Calculated properties

Crystal  Symmetry  Method  Result  expt.
B4 ZnO  -  rev-vdW-DF2  lattice parameter a 3.255 Å; unit cell dimension c 5.263 Å  a = 3.25, c = 5.213 Å (wurtzite, 298 K)
Zr2Co  I4/mcm  PBE  lattice parameter a 6.329 Å; unit cell dimension c 5.526 Å  a = 6.367, c = 5.513 Å (CuAl2 type)
Li2GeO3  Cmc2_1  r2SCAN0  lattice parameter a 9.534 Å; cell parameter along the b axis 5.414 Å; unit cell dimension c 4.813 Å  a = 9.634, b = 5.481, c = 4.843 Å (diffraction, on the paper's own axes)
pyrophanite (MnTiO3)  R-3  r2SCAN  lattice parameter a 5.123 Å; unit cell dimension c 14.231 Å  a = 5.138, c = 14.282 Å (ilmenite, powder, 300 K, hexagonal setting, joint x-ray and neutron Rietveld refinement)
CuAs2O4  P4_2/mbc  revPBE+D3  lattice parameter a 8.630 Å; unit cell dimension c 5.607 Å  a = 8.59, c = 5.56 Å (diffraction)
δ-Er2S3  -  r2SCANh  lattice parameter a 10.068 Å; cell parameter along the b axis 3.973 Å; unit cell dimension c 17.470 Å; β angle 98.64 deg  -
layered monoclinic GeS2  -  revPBE+D3  lattice parameter a 6.647 Å; cell parameter along the b axis 16.001 Å; unit cell dimension c 10.959 Å; β angle 90.99 deg  a = 6.695, b = 16.037, c = 11.423 Å (monoclinic layered, single crystal, 300 K, single-crystal X-ray diffraction, on the paper's own axes)
alpha-CdSO4  Pmn21  HSE06  lattice parameter a 6.516 Å; cell parameter along the b axis 4.808 Å; unit cell dimension c 4.836 Å  a = 6.558, b = 4.698, c = 4.719 Å (diffraction, on the paper's own axes)
rock-salt NaF  Fm-3m  r2SCAN0  lattice parameter a 4.564 Å  a = 4.624 Å (rock salt)
KSb  P2_1/c  BLYP  lattice parameter a 7.475 Å; cell parameter along the b axis 7.223 Å; unit cell dimension c 13.848 Å; β angle 115.05 deg  a = 7.156, b = 6.917, c = 13.355 Å (diffraction, on the paper's own axes)
B1 ZrC  -  BEEF-vdW  lattice parameter a 4.712 Å  a = 4.683 Å (NaCl type, 296 K)
RhSi  P2_1/c  vdW-DF2  lattice parameter a 4.750 Å; cell parameter along the b axis 4.633 Å; unit cell dimension c 5.906 Å; β angle 113.38 deg  a = 4.589, b = 4.573, c = 5.524 Å (powder, on the paper's own axes)
FeB-type MnB  Pnma  B3LYP  lattice parameter a 5.668 Å; cell parameter along the b axis 2.961 Å; unit cell dimension c 4.149 Å  a = 5.56, b = 2.977, c = 4.145 Å (diffraction, on the paper's own axes)
orthorhombic SiP  -  PBEsol  lattice parameter a 3.503 Å; cell parameter along the b axis 20.405 Å; unit cell dimension c 13.647 Å  a = 3.526, b = 20.563, c = 13.666 Å (293 K, diffraction, on the paper's own axes)
BaFe12O19  P63/mmc  PBE0  lattice parameter a 5.889 Å; unit cell dimension c 23.161 Å  a = 5.892, c = 23.198 Å (298 K, XRD)
Rb3Ti3O(PO4)3(P2O7)  Pca2_1  vdW-DF-cx  lattice parameter a 18.359 Å; cell parameter along the b axis 6.326 Å; unit cell dimension c 14.850 Å  a = 18.297, b = 6.304, c = 14.794 Å (orthorhombic, single crystal, 296.15 K, single-crystal XRD, on the paper's own axes)